At the GFN1-xTB (tight binding) level, GeSn₂ [P3m1] shows a volume of 30 A^3/atom.
At the HSE06+D3 level, H₂NNa [P4̄2₁m] shows a volume of 10 A^3/atom. Measurements on H2NNa (Fddd) find a volume of 11.79 Å³/atom (diffraction).
According to DFT-r2SCAN, ordered Ta₀.₅Nb₀.₅ [Cmme] has a volume of 18 A^3/atom.
At the WC level, Ba₃SSe₂ [P3̄m1] shows a volume of 34 A^3/atom.
According to OFR2, the Mg-La-Y compound MgLa₂Y [P4mm] has a volume of 32 A^3/atom.
According to MACE-MPA-0 (machine-learned potential), strontium scandate [Fd3̄m] has a volume of 14 A^3/atom.
At the rVV10 level, Hf4ZrS9Te [P3m1] shows a volume of 24 A^3/atom.
At the DFT-r2SCAN level, Br₂CsFSn [P2₁/m] (pressurized to 3 GPa) shows a volume of 28 A^3/atom.
According to rVV10, Bi2As2STe5 [R3m] has a volume of 31 A^3/atom.
According to DFT-PBEsol, the Ti-Mo compound Ti₃Mo₅ [Im3̄m] has a volume of 15 A^3/atom.
At the DFT-HSE06 level, calcium iridium silver nitride (Ca₂IrAgN) [P4/mmm] shows a volume of 19 A^3/atom.
At the BLYP level, the Ru-Ir-Ni-Al compound RuIrNiAl₃ [P3m1] shows a volume of 14 A^3/atom.
At the DFT-PBEsol level, Fe2SiGe [P4/mmm] shows a volume of 11 A^3/atom.
At the PET-MAD-S 1.6+D3(BJ) (machine-learned potential) level, Fr₃IO [P6₃/mmc] shows a volume of 43 A^3/atom.
At the OFR2 level, niobium aluminum carbide (Nb₂AlC) [R3m] shows a volume of 14 A^3/atom.
According to DFT-r2SCAN, Sc3InN4 [Cmmm] (+4.5% biaxial strain in the (001) plane) has a volume of 13 A^3/atom.
According to rVV10, BiF₄S₄Sb₃ [Pm] has a volume of 19 A^3/atom.
According to DFT (LDA), cadmium tin lead antimonide (Cd₂SnPbSb₄) [I4̄] has a volume of 34 A^3/atom.
At the vdW-DF-C09 level, cobalt indium germanide (Co₂InGe₂) [P3̄m1] shows a volume of 15 A^3/atom.
At the MACE-MPA-0+D3(BJ) (machine-learned potential) level, zirconium tin bromide (ZrSnBr₈) [P2] shows a volume of 32 A^3/atom.
At the PET-OMat-S (machine-learned potential) level, scandium zinc aluminum oxide (ScZnAlO₄) [R3m] shows a volume of 11 A^3/atom.
At the HSEsol level, the La-Pt-Al compound La₂PtAl₃ [R3̄m] (pressurized to 1 GPa) shows a volume of 20 A^3/atom.
At the DFT-PBEsol level, Cs₂I₄Se [I4/mmm] ((001) biaxial strain, ε = -2.4%) shows a volume of 48 A^3/atom.
According to DFT-PBEsol, BeCd₃SeTe₃ [R3m] has a volume of 29 A^3/atom.
According to DFT-r2SCAN, manganese cadmium telluride (MnCd₃Te₄) [P4̄3m] (remark: not the ground state) has a volume of 34 A^3/atom.
According to DFT-HSE06, tungsten chromium silicide (W₂Cr₃Si) [Amm2] has a volume of 13 A^3/atom.
According to DFT-r2SCAN, magnesium silver tin selenide (MgAg₂SnSe₄) [I4̄2m] has a volume of 27 A^3/atom.
At the DFT-r2SCAN level, the Zr-Hf-Mo compound ZrHfMo [P3m1] shows a volume of 20 A^3/atom.
According to WC, yttrium zirconium nitride (Y₃ZrN₄) [Cmmm] has a volume of 14 A^3/atom.
According to MACE-MPA-0 (machine-learned potential), calcium cadmium zinc oxide (CaCd₂ZnO₄) [Imma] has a volume of 13 A^3/atom.
At the SevenNet-0 (machine-learned potential) level, ZnHOF [R3m] (started as R3m) shows a volume of 11 A^3/atom. As measured, ZnHOF (Pnma) has a volume of 9.38 Å³/atom (diffraction).
According to DFT-HSE06, scandium zirconium nitride (ScZr₂N₃) [P3̄m1] has a volume of 12 A^3/atom.